{"formula": "tetragonal Li2H(OH)", "sg": "P4/nmm", "xc": "rev-vdW-DF2", "formation energy [eV per atom]": -1.10}
{"formula": "monoclinic FePS", "sg": "P2_1/c", "xc": "r2SCAN meta-GGA", "formation energy [eV per atom]": -0.46}
{"formula": "hexagonal RhSeCl", "sg": "P6_3mc", "xc": "r2SCAN+rVV10", "formation energy [eV per atom]": -0.76}
{"formula": "cubic MgPtCd2", "sg": "Fm-3m", "xc": "r2SCAN meta-GGA", "formation energy [eV per atom]": -0.35}
{"formula": "rhombohedral Rb2Th2P3F", "sg": "R-3m", "xc": "r2SCAN meta-GGA", "formation energy [eV per atom]": -1.73}
{"formula": "tetragonal AgBrCl", "sg": "I4/mmm", "xc": "r2SCAN+rVV10", "formation energy [eV per atom]": -0.36}
{"formula": "orthorhombic RbLaTi2O6", "sg": "Amm2", "xc": "r2SCAN meta-GGA", "formation energy [eV per atom]": -3.30}
{"formula": "LiCaN", "sg": "P4/nmm", "measured": "LiCaN (Pnma): formation enthalpy -217 kJ/mol, or -0.749 eV/atom (powder, high-temperature oxide melt drop solution calorimetry)", "xc": "rev-vdW-DF2", "formation energy [eV per atom]": -0.72}
{"formula": "monoclinic Ba2P7Cl", "sg": "P2_1/m", "xc": "r2SCAN+rVV10", "formation energy [eV per atom]": -1.00}
{"formula": "rhombohedral Ba2C6As", "sg": "R-3m", "xc": "r2SCAN+rVV10", "formation energy [eV per atom]": -0.44}
{"formula": "tetragonal HgBeCl4", "sg": "P4_2/m", "xc": "r2SCAN+rVV10", "formation energy [eV per atom]": -1.18}
{"formula": "tellurite (TeO2)", "measured": "formation enthalpy -77.1 kcal/mol (tellurite)", "xc": "HSE06 hybrid DFT", "formation energy [eV per atom]": -0.94}
{"formula": "tetragonal RbHg2AsBr2", "sg": "P-4m2", "xc": "r2SCAN meta-GGA", "formation energy [eV per atom]": -0.79}
{"formula": "orthorhombic Na2BeI4", "sg": "Pnma", "xc": "r2SCAN meta-GGA", "formation energy [eV per atom]": -1.13}
{"formula": "tetragonal SrCrO3", "sg": "P4/mmm", "xc": "r2SCAN+rVV10", "formation energy [eV per atom]": -2.76}
{"formula": "cubic LiSr2Rh", "sg": "Fm-3m", "xc": "DFT (PBEsol)", "formation energy [eV per atom]": -0.04}
{"formula": "Ru2TaIn", "sg": "Fm-3m", "xc": "r2SCAN meta-GGA", "formation energy [eV per atom]": -0.43}
{"formula": "FeSi", "sg": "Pm-3m", "measured": "FeSi (P213): formation enthalpy -78.5 kJ/mol (298 K)", "xc": "DFT (PBEsol)", "formation energy [eV per atom]": -0.62}
{"formula": "trigonal Rh2InSn2", "sg": "P-3m1", "xc": "r2SCAN meta-GGA", "formation energy [eV per atom]": -0.46}
{"formula": "hexagonal HgI2", "sg": "P6_3mc", "measured": "HgI2 (P42/nmc): formation enthalpy -105 kJ/mol (298 K)", "xc": "r2SCAN+rVV10", "formation energy [eV per atom]": -0.24}
{"formula": "orthorhombic CoRuP2", "sg": "Pmn2_1", "xc": "r2SCAN meta-GGA", "formation energy [eV per atom]": -0.56}
{"formula": "ZrNbB2", "sg": "Amm2", "xc": "DFT (PBE)", "formation energy [eV per atom]": -0.74}
{"formula": "hexagonal NaNbTeS", "sg": "P6_3mc", "xc": "r2SCAN meta-GGA", "formation energy [eV per atom]": -1.04}
{"formula": "monoclinic SbOF", "sg": "P2_1/c", "xc": "r2SCAN+D4", "formation energy [eV per atom]": -1.89}